DFT results

* ordered Si0.5Ge0.5 in P3m1: r2SCAN+rVV10 computed widest gap near the Fermi level 0.656 eV, computed gap between filled and empty levels 0.656 eV [lab value: Si0.5Ge0.5 (alloy, amorphous): optical gap = 1.43 eV (film, hydrogenated a-Si,Ge:H, about 50 at.% Ge, magnetron sputtered, Tauc plot)]
* Co2Ni2SiGe in Pm, Au substituting for Ni (site 1 of 4), 12.5% Au: GGA-PBE density of states within about 0.4 eV of the Fermi level 0.763 states/eV per atom, spin polarisation near the Fermi level -14.85 %, net spin moment of the cell 2.056 μB, largest spin moment on one atom 0.486 μB
* ordered W0.5Mo0.5Se2 in C2/m, 2D form, 3 layers: r2SCAN+D3(BJ) mean distance to the nearest neighbour 2.527 Å, height between the outermost atoms 16.39 Å, mean spacing of the layers 6.533 Å
* copper(II) bromide (CuBr2) in C2/m, 2D form, 1 layer: PBEsol+D3(BJ) computed band gap 0.00 eV
* TiTa3Si4 in Fmmm: GGA-PBE density of states within about 0.4 eV of the Fermi level 0.447 states/eV per atom
* gallium selenide (GaSe), 2D form: GGA-PBEsol ionization potential 5.88 eV
* alpha-tin selenide, 2D form, 4 layers: rev-vdW-DF2 electron affinity 3.86 eV [lab value: SnSe (orthorhombic (GeS-type, Pnma)): electron affinity = 4.03 eV ((100) face, photoemission plus optical absorption)]
* Fe3Sn in Fm-3m, (110) surface, 4.2 Å film: r²SCAN density of states within about 0.2 eV of the Fermi level 0.759 states/eV per atom, spin polarisation near the Fermi level -28.46 %, largest spin moment on one atom 2.858 μB
* ZrGeSi4N8 in Pm: GGA-PBE volume 12.0 Å³/atom
* 1T-tantalum disulfide, 2D form, 1 layer: PBE+D3(BJ) cleavage energy 0.58 J/m2
* PtPI in P3m1, 2D form, 2 layers: PW91 density of states within about 0.2 eV of the Fermi level 0.426 states/eV per atom
* GaCo3Fe2 in P4/mmm: PET-OMat-S (machine-learned potential) formation energy -0.14 eV/atom
* Nb3CN2 (100) in C2/m, 14.1 Å film: DFT-LDA (remark: doubtful: it includes the strain energy of another functional's geometry) surface energy 3.36 J/m2
* YScGaAlN4 in P2/m: GGA-PBE hole mass (harmonic mean over directions) 0.251 m_e, shear modulus (Hill average) 115.0 GPa, Young's modulus (Hill average) 279.0 GPa
* In4Au (001) in Ccce, 12.8 Å film: PBE+D3(BJ) (remark: doubtful: it includes the strain energy of another functional's geometry) surface energy 0.88 J/m2
* IrPd3La2Ge4 in P4mm, zinc-for-germanium substitution (next to 2 Ir and 2 Pd), 12.5% Zn: GGA-PBE density of states within about 0.4 eV of the Fermi level 0.645 states/eV per atom
* gamma-silicon nitride, neutral nitrogen vacancy defect, 28-atom cell: GGA-PBE mean outward shift of the defect site's first shell of neighbours 0.004 Å, largest shift of a host atom 0.055 Å
* B2 WTa (110), 9.2 Å film: GGA-PBE work function 4.75 eV
* rocksalt zirconium nitride (001) in Fm-3m, 11.4 Å film: r²SCAN surface energy 1.57 J/m2
* alpha-quartz silica (0001) in P3221, 9.2 Å film: GGA-PBE mean distance to the nearest neighbour 1.599 Å, distance between the film's outermost nuclei 8.423 Å, shortest distance between two atoms 1.523 Å
* ordered In0.25Ga0.75Se in Cm: r2SCAN+D3(BJ) hole mass (harmonic mean over directions) 0.283 m_e
* CuLaSrO4 in I4mm: GGA-PBE density of states within about 0.4 eV of the Fermi level 0.271 states/eV per atom
* Mg4GeSiO8 in P3m1, Ag substituting for Mg (site 2 of 2), 12.5% Ag: GGA-PBE lattice constant a 6.151 Å, lattice constant c 4.913 Å, mean distance from the doped site to its 6 nearest neighbours 2.342 Å, change in volume per atom 3.624 %
* Zn3Rb2GeAs4 in C222, sulfur-for-arsenic substitution, 12.5% S: GGA-PBEsol density of states within about 0.4 eV of the Fermi level 0.165 states/eV per atom